With PET-OMat-S (machine-learned potential), we obtain for the (100) surface plane of rubidium palladium telluride (Rb2PdTe2) (Immm, No. 71) (film 4.0 angstroms in thickness) a surface energy of 0.39 J/m². With r2SCAN+rVV10, we obtain for C incorporated on the N sublattice (CN) in hafnium zinc nitride (Hf3ZnN) (Cmcm, No. 63) (on 1 of 6 sublattice sites) a density of states within about 0.4 eV of the Fermi level of 0.536 states/eV per atom. With PBE, we obtain for a freestanding sheet of tantalum chromium telluride (Ta3CrTe8) (remark: not the ground state) a density of states within about 0.4 eV of the Fermi level of 0.470 states/eV per atom, a spin polarisation near the Fermi level of 17.40 % and a largest spin moment on one atom of 3.088 μB. Calculations on a freestanding sheet of ordered GeS0.5Se0.5 (Pmc2_1, No. 26) (1L) with optB86b-vdW (remark: doubtful: it includes the strain energy of another functional's geometry) yield a cleavage energy of 0.56 J/m². With HSE06@PBE, we obtain for a neutral Si-site vacancy (VSi) in ordered Ge0.5Si0.5O2 (I-4, No. 82) (supercell size: 30 atoms) a computed widest gap near the Fermi level of 5.126 eV and a computed gap between filled and empty levels of 5.126 eV. With PBEsol, we obtain for the (010) surface plane of Ru-Co-Ni-Al compound Ru2CoNi3Al6 (Cmmm, No. 65) (film 12.5 angstroms in thickness) a density of states within about 0.2 eV of the Fermi level of 0.447 states/eV per atom. Calculations on a sheet of alpha-GeSe (Pnma) (3 layers) with HSE06 yield a computed band gap of 1.36 eV. Measurements on GeSe (Pnma) find a band gap of 1.26 eV (nanostructure, 4 layers, diffuse reflectance). Calculations on As incorporated on the Ge sublattice (AsGe) (site 2 of 3) in ordered Si0.5Ge0.5 (P-3m1, No. 164) (on 1 of 24 sublattice sites) with PBE (remark: doubtful: the moment doesn't fit the electron count, so bands are partly filled on this k-mesh) yield a net spin moment of the cell of 0.551 μB and a largest spin moment on one atom of 0.020 μB. With PW91, we obtain for a (100) thin film of scandium indium telluride (ScIn3Te4) (approximately 8 Å thick, with S on the outermost Te sites) an electron affinity of 4.77 eV. With GFN1-xTB (tight binding), we obtain for gallium monophosphide a shear modulus (Hill average) of 38.38 GPa, a Young's modulus (Hill average) of 97.16 GPa, an elastic constant C11 of 105.3 GPa, an elastic constant C12 of 51.05 GPa, an elastic constant C44 of 48.44 GPa and a Poisson's ratio (Hill average) of 0.266. In experiments on it, the shear modulus is 58 GPa (zincblende, isotropic polycrystal average), the Young's modulus is 142 GPa, the C11 is 140 GPa, the C12 is 62.53 GPa (zincblende, single crystal, 300 K, n-type, 1-8e16 cm-3), the C44 is 70.47 GPa (zincblende, single crystal, 300 K, n-type, 1-8e16 cm-3) and the Poisson's ratio is 0.307 (zincblende). With PBE, we obtain for the (110) surface plane of CsCl-type VFe (film 6.1 angstroms in thickness) a work function of 4.55 eV. With PBEsol, we obtain for the (100) surface plane of HInO2 (Pmn2_1, No. 31) (film 4.9 angstroms in thickness) a computed band gap of 1.48 eV. As measured, HInO2 (Pmn21) has an optical gap of 3.7 eV (at an unstated temperature, by diffuse reflectance, on a powder). Calculations on a neutral S-site vacancy (VS) in trinickel tetrasulfide (Fd-3m, No. 227) (Ni-rich environment, 28 atoms per supercell) with PBE (remark: doubtful: it includes the strain energy of another functional's geometry) yield a defect formation energy of 0.63 eV. With vdW-DF-C09, we obtain for the (11-20) surface plane of hafnium titanium carbide (HfTiC) (R3m, No. 160) (film 6.3 angstroms in thickness) a density of states within about 0.2 eV of the Fermi level of 0.940 states/eV per atom. Calculations on the (001) surface of Re2SiGe (P21) (9.7 Å film) with r²SCAN yield a density of states within about 0.2 eV of the Fermi level of 0.642 states/eV per atom. With LAK, we obtain for a neutral Ge self-interstitial (Ge(i)) in trigermanium tetranitride (I-43d, No. 220) (Ge-rich environment, 28 atoms per supercell) (remark: doubtful: it includes the strain energy of another functional's geometry) a defect formation energy of 8.56 eV.